Calculated properties

According to optB88-vdW, ilmenite sodium bismuthate has a heat of formation of -1.32 eV per atom.

When Ti5Ge3 (P63/mcm) is measured, the formation enthalpy is -558.4 kJ/mol (powder, 298 K, Knudsen effusion mass spectrometry). At the optB86b-vdW level, hexagonal Ti5Ge3 (P6_3/mcm, No. 193) shows a heat of formation of -0.73 eV per atom.

Measurements on FePt (P4/mmm) find a formation enthalpy of -45.9 kJ/mol (give or take 0.02). At the MACE-MPA-0 (a learned potential that was trained on PBE), at its own relaxed structure and not DFT's level, L10 iron platinum (P4/mmm, No. 123) shows a heat of formation of -0.23 eV per atom.

According to DFT-LDA, orthorhombic cerium monosilicide (Pnma, No. 62) has a heat of formation of -0.58 eV per atom.

According to PBE+D3, monoclinic Nb2Rb3AsSe11 (Cc, No. 9) has a heat of formation of -0.72 eV per atom.

In the lab, NiTiO3 (R-3) shows a formation enthalpy of -1201 kJ/mol, or -2.4904 eV/atom (298 K). According to r2SCAN+rVV10, ilmenite NiTiO3 (R-3) has a heat of formation of -2.53 eV per atom.

At the vdW-DF-cx level, hexagonal GaTi2N (P6_3/mmc, No. 194) shows a heat of formation of -1.35 eV per atom.

When ZnAs2 (P21/c) is measured, the formation enthalpy is -7.6 kcal/mol, or -0.11 eV/atom (298 K). At the AM05 level, monoclinic zinc diarsenide shows a heat of formation of -0.12 eV per atom.